{"formula": "Fe3Ni5", "sg": "P4/mmm", "xc": "r²SCAN", "net magnetic moment [μB/atom]": 1.5}
{"formula": "NpSb", "sg": "P4/mmm", "xc": "PBEsol", "net magnetic moment [μB/atom]": 2.2}
{"formula": "GdScSi", "sg": "#139", "case": "+4.5% biaxial strain in the (001) plane, other dimensions held", "xc": "r²SCAN", "net magnetic moment [μB/atom]": 2.7}
{"formula": "CoN₂O₈Sr₂", "sg": "#12", "case": "at 2 GPa", "xc": "r²SCAN", "net magnetic moment [μB/atom]": 0.2}
{"formula": "CuNiO₇V₂", "sg": "#5", "xc": "r²SCAN", "net magnetic moment [μB/atom]": 0.0}
{"formula": "Fe₆NO", "sg": "#148", "xc": "LDA", "net magnetic moment [μB/atom]": 2.0}
{"formula": "NpSbTe", "sg": "#129", "xc": "HSE03", "net magnetic moment [μB/atom]": 1.2}
{"formula": "GdNSc₂Zn", "sg": "#123", "case": "at 5 GPa", "xc": "LDA+U", "net magnetic moment [μB/atom]": 1.5}
{"formula": "Co₄Ir₂MoW", "sg": "#38", "case": "+1% biaxial strain in the (001) plane, other dimensions held", "xc": "r²SCAN", "net magnetic moment [μB/atom]": 0.4}
{"formula": "CuNi₅P", "sg": "#123", "case": "on the lattice of Pt5CuP", "xc": "optPBE-vdW", "net magnetic moment [μB/atom]": 0.1}
{"formula": "MnNi₄Pd", "sg": "#216", "case": "spins tetrahedral", "xc": "HSE06", "net magnetic moment [μB/atom]": 0.0}
{"formula": "Co₇Pd₂", "sg": "#189", "xc": "PBEsol", "net magnetic moment [μB/atom]": 1.4}
{"formula": "TiMnTe4", "sg": "C2/m", "case": "at 8 GPa", "xc": "r²SCAN", "net magnetic moment [μB/atom]": 0.6}
{"formula": "Co₂B (dicobalt boride)", "sg": "#140", "case": "+1.2% biaxial strain in the (001) plane", "xc": "HSE06", "net magnetic moment [μB/atom]": 1.0, "expt.": "unstrained Co2B (Al2Cu type, I4/mcm): saturation moment per atom 0.507 μB (bulk magnetic measurements)"}
{"formula": "FeSi₅", "sg": "#140", "case": "on the lattice of FeGa5", "xc": "HSE06", "net magnetic moment [μB/atom]": 0.4}
{"formula": "Ge₂Mn₂U", "sg": "#139", "case": "+3.6% biaxial strain in the (001) plane, other dimensions held", "xc": "HSE06", "net magnetic moment [μB/atom]": 2.2, "expt.": "unstrained Ge2Mn2U (I4/mmm): saturation moment per atom 1.23 μB (single crystal, pulsed-field magnetisation along the easy c axis)"}